DFT results

We ran r²SCAN+rVV10 on α-MoO3 and found that its V/N is 12.3 Å³/atom. In the lab, MoO3 (Pnma) shows a volume of 12.69 Å³/atom (diffraction). We ran PBE on the (0 0 1) facet of CoNiGeSi in #11 (11.9 Å film) and found that its vacuum work function is 4.42 eV.